Within PBEsol, tetragonal Pb$_5$C$_2$Ge$_3$ (I$\bar{4}$m2, tetragonal) is found to have a density of 8.210 g/cm3, a mean nearest-neighbour (NN) spacing of 2.529 Å, a cell parameter a of 4.142 Å, a cell parameter along the c axis of 30.14 Å and a mean first-shell distance ⟨R⟩ for the Pb site of 2.534 Å.
Within PBE, monoclinic ordered In$_{0.25}$Ga$_{0.5}$Al$_{0.25}$As (Cm, monoclinic) is found to have a density of 4.803 g/cm3, a mean nearest-neighbour (NN) spacing of 2.507 Å, a cell parameter a of 15.36 Å, a unit-cell edge length b of 4.130 Å, a cell parameter along the c axis of 7.147 Å and an interaxial angle β in the conventional cell of 117.6 degrees.
tetragonal BaPbZrNbO$_6$ (P4$_2$/mmc, tetragonal) was studied in PBEsol, where its density equals 7.465 g/cm3, its mean nearest-neighbour (NN) spacing equals 2.201 Å, its cell parameter a equals 5.811 Å and its cell parameter along the c axis equals 8.228 Å.
Within PBE, rhombohedral Ba$_3$Mg$_2$CdB$_3$O$_9$F$_3$ (R3, rhombohedral) is found to have a density of 4.412 g/cm3, a mean nearest-neighbour (NN) spacing of 1.770 Å, a cell parameter a of 9.064 Å, a cell parameter along the c axis of 12.80 Å and an average distance from the Cd site to its 3 nearest neighbors of 2.175 Å.
orthorhombic ZrRu$_2$N$_3$ (Immm, orthorhombic) was studied in PBEsol, where its density equals 9.137 g/cm3, its mean nearest-neighbour (NN) spacing equals 2.107 Å, its cell parameter a equals 3.255 Å, its unit-cell edge length b equals 4.332 Å, its cell parameter along the c axis equals 8.646 Å and its average distance from the Ru site to its 6 nearest neighbors equals 2.137 Å.
orthorhombic TaMoC$_2$ (Pmm2, orthorhombic) was studied in PBEsol, where its density equals 11.63 g/cm3, its mean nearest-neighbour (NN) spacing equals 2.202 Å, its cell parameter a equals 2.840 Å, its unit-cell edge length b equals 2.961 Å, its cell parameter along the c axis equals 5.111 Å and its average distance from the Ta site to its 6 nearest neighbors equals 2.240 Å.
cubic Mo$_6$PtSi (Pm$\bar{3}$, cubic) was studied in PBEsol, where its density equals 11.17 g/cm3, its mean nearest-neighbour (NN) spacing equals 2.488 Å, its cell parameter a equals 4.916 Å and its average distance from the Si site to its 12 nearest neighbors equals 2.735 Å.
rhombohedral AuSnTeSe (R3m, rhombohedral) was studied in PBE, where its density equals 8.494 g/cm3, its mean nearest-neighbour (NN) spacing equals 2.888 Å, its cell parameter a equals 4.209 Å, its cell parameter along the c axis equals 19.96 Å and its average distance from the Au site to its 6 nearest neighbors equals 2.876 Å.
Within PBE, monoclinic TiNb$_2$N$_3$ (C2/c, monoclinic) is found to have a density of 7.328 g/cm3, a mean nearest-neighbour (NN) spacing of 2.149 Å, a cell parameter a of 5.389 Å, a unit-cell edge length b of 9.208 Å, a cell parameter along the c axis of 5.323 Å and an interaxial angle β in the conventional cell of 108.9 degrees.
Experiment gives BiMnO3 (perovskite) a density of 8.43 g/cm³ (from unit-cell volume). rhombohedral BiMnO$_3$ (R3, rhombohedral) was studied in PBEsol (remark: not the ground state), where its density equals 8.709 g/cm3, its mean nearest-neighbour (NN) spacing equals 2.010 Å, its cell parameter a equals 5.527 Å, its cell parameter along the c axis equals 13.49 Å and its average distance from the Mn site to its 6 nearest neighbors equals 2.003 Å.
Within PBE+D3(BJ), hexagonal TiTaSe$_4$ (P$\bar{6}$m2, hexagonal) is found to have a density of 7.089 g/cm3, a mean nearest-neighbour (NN) spacing of 2.578 Å, a cell parameter a of 3.435 Å, a cell parameter along the c axis of 12.49 Å and an average distance from the Ta site to its 6 nearest neighbors of 2.599 Å.
Rb2InCuCl6 (Fm-3m) (+2.4% biaxial strain in the (001) plane) was studied in r2SCAN, where its density equals 3.558 g/cm3, its mean nearest-neighbour (NN) spacing equals 2.668 Å, its shortest Cu–neighbor distance in the first coordination shell equals 2.311 Å, its maximum distance from Cu to its first-shell neighbors equals 2.645 Å and its strain perpendicular to the (001) plane equals -2.767 %.
AlGa2BN4 (Pm) was studied in PBE, where its density equals 4.887 g/cm3, its mean nearest-neighbour (NN) spacing equals 1.755 Å, its cell parameter a equals 4.933 Å, its unit-cell edge length b equals 3.038 Å, its cell parameter along the c axis equals 5.290 Å and its interaxial angle β in the conventional cell equals 90.18 degrees.
When LiH (Fm-3m) is measured, the density is 0.78 g/cm³ (288 to 293 K) and a = 4.085 Å (rock salt, X-ray diffraction). NaCl-type LiH was studied in PBEsol, where its density equals 0.842 g/cm3, its mean nearest-neighbour (NN) spacing equals 1.987 Å, its cell parameter a equals 3.973 Å and its average distance from the Li site to its 6 nearest neighbors equals 1.987 Å.
Within PBEsol, tetragonal HfAuGe (I4/mmm, tetragonal) is found to have a density of 13.98 g/cm3, a mean nearest-neighbour (NN) spacing of 2.683 Å, a cell parameter a of 3.894 Å, a cell parameter along the c axis of 14.04 Å and an average distance from the Au site to its 12 nearest neighbors of 2.872 Å.
Experiment gives LaPt5 (P6/mmm) a = 5.39, c = 4.38 Å (quoted from Pearson's handbooks). Within PBEsol, hexagonal LaPt$_5$ (P6/mmm, hexagonal) is found to have a density of 16.90 g/cm3, a mean nearest-neighbour (NN) spacing of 2.752 Å, a cell parameter a of 5.376 Å, a cell parameter along the c axis of 4.375 Å and an average distance from the La site to its 18 nearest neighbors of 3.345 Å.